First-principles data

At the r2SCAN level, LaFe6Co6B6 (space group R-3m) shows a magnetic moment of 1.00 μ_B/atom. According to r2SCAN, RbZnH3 (space group R3m) has a magnetic moment of 0.00 μ_B/atom. According to linear response in PBEsol, LuRh3B2 (space group P6/mmm) has a total EPC strength of 0.72. According to r2SCAN+rVV10, Rb$_{2}$Te$_{9}$ (space group C2) has an E$_{form}$ of -0.26 eV/atom. At the r2SCAN+rVV10 level, Li$_{2}$CuP (space group F$\bar{4}$3m) shows a calculated electronic band gap of 1.45 eV. According to a learned potential, Reuss's bound at 300 K, on a structure that the potential relaxed and DFT didn't, AgZnAl (space group Pnma) has a K$_{R}$ (300 K, MLIP) of 80.5 GPa. According to HSE06, K$_{4}$Nb$_{3}$SbO$_{12}$ (space group Cm) has a calculated electronic band gap of 3.55 eV. At the r2SCAN+rVV10 level, AcBO3 (space group R3m) shows a magnetic moment of 0.00 μ_B/atom. According to r2SCAN+rVV10, YBC (space group C2/m) has a magnetic moment of 0.00 μ_B/atom. At the r2SCAN level, CsCuMgS$_{2}$ (space group I$\bar{4}$m2) shows an electronic dielectric constant of 4.52, a wavenumber of the softest optical phonon of 60 cm-1, a highest zone-centre vibrational frequency including the LO shift of 391 cm-1 and a Cu vibrational wavenumber (in phase with its own images) of 97 cm-1. According to r2SCAN+rVV10, ordered Cs$_{0.6}$Rb$_{0.2}$K$_{0.2}$I (space group R3m) has a calculated electronic band gap of 4.41 eV. According to PBE, KBaAg (space group Cmcm) (wavelength: 530, thickness: 10) has a smallest eigenvalue of the plasma frequency tensor of 2.06 eV, an energy width ΔE of the transparent range above the lowest plasmon resonance of 0.00 eV, a R at 530 nm of 51 %, a −ε$_{1}$/ε$_{2}$ at 530 nm of 0.76, a lightness L* of 78 and a colour coordinate a* of 1. At the r2SCAN level, AgScSeS (space group F-43m) shows a density of 5.31 g/cm^3, an energy relative to competing phases of 60 meV/atom and an E$_{coh}$ per atom of 4.41 eV/atom. According to r2SCAN+rVV10, phosgenite-type Pb$_{2}$(CO$_{3}$)Br$_{2}$ has a volume per atom of 19.6 Å^3/atom. Experiment gives it a volume of 19.67 Å³/atom (diffraction). At the r2SCAN level, NaMgAs (space group P4/nmm) shows a density of 2.98 g/cm^3, an energy relative to competing phases of -97 meV/atom and an E$_{coh}$ per atom of 2.68 eV/atom. At the r2SCAN level, Tm2AlGe2 (space group P4/mbm) (remark: 4f moments left out) shows a magnetic moment of 0.00 μ_B/atom. At the r2SCAN level, dolomite-type SrSn(BO$_{3}$)$_{2}$ shows a density of 4.51 g/cm^3, an energy relative to competing phases of -17 meV/atom and an E$_{coh}$ per atom of 6.07 eV/atom. At the r2SCAN level, ordered ZrCd$_{0.5}$Zn$_{0.5}$Al$_{2}$ (space group P4/mmm) shows an E$_{form}$ of -0.45 eV/atom. At the r2SCAN+rVV10 level, KI$_{2}$Cl (space group P2/m) shows an E$_{form}$ of -1.08 eV/atom. At the r2SCAN level, SbSBr (space group Pnma) shows a lightest principal electron mass of 0.27 m_0, a heaviest principal electron mass of 1.45 m_0, an electron density-of-states effective mass of 1.43 m_0, an interband spacing to the next-higher band at the electron band edge of 0.27 eV, a minimum CB to CB+1 separation ΔE$_{min}$ around the CBM of 0.00 eV and a hole effective mass in the lightest direction of 0.79 m_0. According to r2SCAN, CaNiAu$_{2}$ (space group Cmcm) has a magnetic moment of 0.00 μ_B/atom. According to r2SCAN+rVV10, BaGeI$_{4}$ (space group P2/c) has a density of 4.84 g/cm^3, an energy relative to competing phases of 54 meV/atom and an E$_{coh}$ per atom of 3.16 eV/atom. At the phonons alone in r2SCAN, at 300 K level, Zr$_{2}$B$_{2}$S (space group P6$_{3}$/mmc) shows an electron λ$_{mfp}$(300 K) of 30.6 nm. At the an independent-particle absorption spectrum (r2SCAN+rVV10, shifted to HSE06's gap) level, Si3Cl4F6 (space group P-1) shows a Δn(589 nm) of 0.194, a refractive index at 589 nm of 1.61 and a calculated blueshift of the optical absorption onset from the electronic band gap of 0.00 eV.